Task: estimate the EAM (force field) result for tetragonal ZrNi5Ag2 (I4/mmm, no. 139) (remark: without LO-TO splitting).
Answer: highest phonon wavenumber at q = 0 (without LO–TO splitting) 269 cm^-1

Q: What does DFT-LDA give for orthorhombic RuCo5Cu2 (Immm, no. 71) (shear strain of +4.5% between the [001] and [100] directions)?
A: The DOS near EF (about ±0.2 eV) is 1.412 states/eV per atom, the spin polarization ratio near the Fermi energy is -44.39 % and the largest on-site spin moment is 1.472 μB.

Task: estimate the AM05 result for CsGeO6I (P312).
Answer: incompressibility 53 GPa

Q: What does evGW0@r²SCAN give for a 2D sheet of ordered GaTe0.5Se0.5?
A: The computed energy gap is 3.00 eV.

Q: What does HSE06 hybrid DFT give for hcp Pt (P63/mmc, no. 194)?
A: The volume per atom is 15.3 A^3/atom.
When Pt (Fm-3m) is measured, the volume is 15.08 Å³/atom (diffraction).

Task: estimate the DFT (PBEsol) result for Ga4In4P5As3 (Pmm2).
Answer: formation energy from the elements -0.26 eV/atom

Task: estimate the DFT (PBEsol) result for Cu5Al4 (I4/mmm).
Answer: volume per atom 12.9 A^3/atom

Q: What does CHGNet 0.3.0 (machine-learned potential) give for tetragonal MgHg2ZnTe4 (P-4m2, no. 115) (uniaxially strained by +1% along [001])?
A: The volume per atom is 34.2 A^3/atom.

Task: estimate the r²SCAN+D3(BJ)-ATM result for ZrMoSi2C4 (P3m1) (P3m1 order with 30% unlike pairs).
Answer: E_rel (reference: P3m1 ordering, 40% unlike pairs) -47.26 meV/atom

Task: estimate the r2SCAN meta-GGA result for monoclinic HfTa4C3N (Cm, no. 8).
Answer: reflectivity at 589 nm 59.05 %, RI at 589 nm 3.292 and RI at 193 nm 2.135

Task: estimate the DFT-LDA result for orthorhombic TiMoCo (Imm2, no. 44) (lattice fixed to that of WMoCo).
Answer: computed energy gap 0.00 eV

Q: What does rVV10 give for monoclinic C10H4N2S2 (P21/c, no. 14) (+3% equibiaxial strain in (010))?
A: The me* is 2.42 mₑ.

Task: estimate the WC result for monoclinic NiPd4Se (C2/m, no. 12) (remark: doubtful: it includes the strain energy of another functional's geometry).
Answer: formation energy from the elements 0.00 eV/atom

Task: estimate the r2SCAN meta-GGA result for cubic SiBr4 (I-43m, no. 217) (at a pressure of 2 GPa).
Answer: harmonic mean of the directional hole effective masses 1.163 mₑ

Q: What does DFT-LDA give for tetragonal AgCdSbS4 (I-4, no. 82) (remark: doubtful: it relaxed to a cell whose proportions differ from the given one's by over 8%)?
A: The Voigt–Reuss–Hill shear modulus is 12.30 GPa, the E_Hill is 32.76 GPa, the c11 is 42.58 GPa, the c12 is 19.42 GPa, the c13 is 34.07 GPa and the c33 is 51.44 GPa.

Q: What does HSE06@PBE give for monoclinic Ca2ZrSnS6 (P21/c, no. 14) (+1.6% equibiaxial strain in (001))?
A: The computed min. direct gap is 1.414 eV.

Task: estimate the DFT (PBEsol) result for monoclinic In3AlGaP2As3 (Pm, no. 6) (-2.4% axial strain along [001] at fixed cross-section).
Answer: me* 0.06 mₑ

Task: estimate the r2SCAN meta-GGA result for rhombohedral KIn2TiCl6 (R3, no. 146) (-3% axial strain along [1-100] at fixed cross-section).
Answer: DOS near EF (about ±0.2 eV) 0.484 states/eV per atom, spin polarization ratio near the Fermi energy 100 % and largest on-site spin moment 0.912 μB

Task: estimate the DFT (PBEsol) result for orthorhombic Y4AsSb2Se (Imma, no. 74) (Imma atomic arrangement with 62% mixed pairs).
Answer: incompressibility 74 GPa

Q: What does r²SCAN-L give for Mo2N (P42/mnm)?
A: The DOS near EF (about ±0.2 eV) is 0.745 states/eV per atom.

Q: What does r²SCAN+SOC give for tetragonal UIrGa5 (P4/mmm, no. 123) (uniaxially strained by +0.5% along [100])?
A: The DOS near EF (about ±0.2 eV) is 0.543 states/eV per atom.

Q: What does rVV10 give for C14H12N2O4 (P-1) (remark: doubtful)?
A: The me* is 3.39 mₑ.

Q: What does DFT (PBEsol) give for trigonal SbAlB2P4 (P3m1, no. 156)?
A: The computed energy gap is 0.00 eV.

Task: estimate the r2SCAN meta-GGA result for cubic NaRhAs (P213, no. 198).
Answer: calculated density 5.091 g/cm3, mean nearest-neighbor separation 2.567 Å, unit cell dimension a 6.399 Å and mean Na-site bond distance (CN = 8) 3.251 Å

Q: What does PBEsol+DMFT give for orthorhombic MnFe (Cmmm, no. 65) (-2.4% equibiaxial strain in (010))?
A: The computed energy gap is 0.00 eV.

Task: estimate the HSE06 hybrid DFT result for trigonal Al4NPAs2 (P3m1, no. 156) (remark: doubtful: it includes the strain energy of another functional's geometry).
Answer: formation energy from the elements -0.58 eV/atom

Task: estimate the DFT (PBEsol) result for cubic Pt7In (Fm-3m, no. 225).
Answer: lowest q = 0 optical phonon frequency ν_opt (minus sign if imaginary) 80.36 cm^-1

Q: What does M05 give for triclinic Be2AlGaSi2N6 (P1, no. 1)?
A: The computed energy gap is 7.32 eV.

Q: What does HSE06 hybrid DFT give for CrMn2I6 (C2/m) (+0.5% biaxial strain in the (001) plane)?
A: The computed energy gap is 1.98 eV.

Task: estimate the PET-OMAD-S (machine-learned potential) result for tetragonal ScHfP2 (P4/mmm, no. 123).
Answer: volume per atom 17.6 A^3/atom

Task: estimate the rMS-RPBEl result for Ba2Ni3Sb2O2 (I4/mmm) (remark: doubtful: it includes the strain energy of another functional's geometry).
Answer: formation energy from the elements -1.00 eV/atom

Task: estimate the HSE03 result for orthorhombic BaSrPbF6 (Imm2, no. 44).
Answer: computed energy gap 6.11 eV